DFT results

Task: estimate the DFT-r2SCAN result for InGaPSb (#160) (+2.4% uniaxial strain along [0001]).
Answer: density of states N(E) averaged over approximately E_F ± 0.2 eV 0.065 states/eV per atom, strain energy per atom 5.095 meV atom⁻¹ and longitudinal stress in uniaxial tension (+) or compression (−) 2.461 GPa

Q: What does MS-B86bl give for γ′-tetranickel nitride (remark: doubtful: the cells may be in different spin or electronic states, so their differences needn't come from the stated change)?
A: The density of states N(E) averaged over approximately E_F ± 0.2 eV is 1.403 states/eV per atom, the spin polarisation near the Fermi level is -55.51 % and the highest spin moment of any atom is 0.845 Bohr magnetons.

Q: What does MS0 give for LaRh2Si2C (#139)?
A: The density of states N(E) averaged over approximately E_F ± 0.2 eV is 0.430 states/eV per atom.

Q: What does HSE12s give for SrCaRh4Sn4 (#65) (-1.5% uniaxial strain along [001])?
A: The density of states N(E) averaged over approximately E_F ± 0.2 eV is 0.272 states/eV per atom, the strain energy per atom is 1.895 meV atom⁻¹ and the longitudinal stress in uniaxial tension (+) or compression (−) is -2.008 GPa.

Q: What does DFT-PBEsol give for Sc2Ru3In (#65)?
A: The density of states N(E) averaged over approximately E_F ± 0.2 eV is 0.982 states/eV per atom, the G_VRH is 70.42 GPa, the E_Hill is 185.3 GPa, the free-carrier plasma energy averaged over all directions is 4.979 eV, the direction-averaged resistivity scaling figure of merit (ρ_0λ) is 8.923 10⁻¹⁶ Ω m² and the ν (Hill average) is 0.316.

As measured, unstrained Co2FeSi (L2_1 full Heusler, Fm-3m) has an ordered moment of 2.6 μB (for Fe, 300 K, XMCD at L2).
Task: estimate the r2SCAN+SOC result for Co2FeSi (Fm-3m) (+1.5% biaxial strain in the (001) plane).
Answer: density of states N(E) averaged over approximately E_F ± 0.2 eV 0.194 states/eV per atom, highest spin moment of any atom 3.102 Bohr magnetons and magnitude of the largest atomic orbital magnetic moment 0.038 Bohr magnetons

Task: estimate the rVV10 result for SiSe2F5 (#12) (+1.5% shear strain between [100] and [010]).
Answer: density of states N(E) averaged over approximately E_F ± 0.2 eV 0.137 states/eV per atom, strain energy per atom 0.335 meV atom⁻¹ and shearing stress (τ) 0.443 GPa

Task: estimate the r2SCAN+rVV10 result for CrCuTe4 (P2/m) (-1.5% biaxial strain in the (100) plane).
Answer: density of states N(E) averaged over approximately E_F ± 0.2 eV 0.322 states/eV per atom, spin polarisation near the Fermi level -24.32 %, highest spin moment of any atom 3.082 Bohr magnetons, strain energy per atom 3.619 meV atom⁻¹ and mean in-plane stress σ_∥ (positive = tensile) -1.431 GPa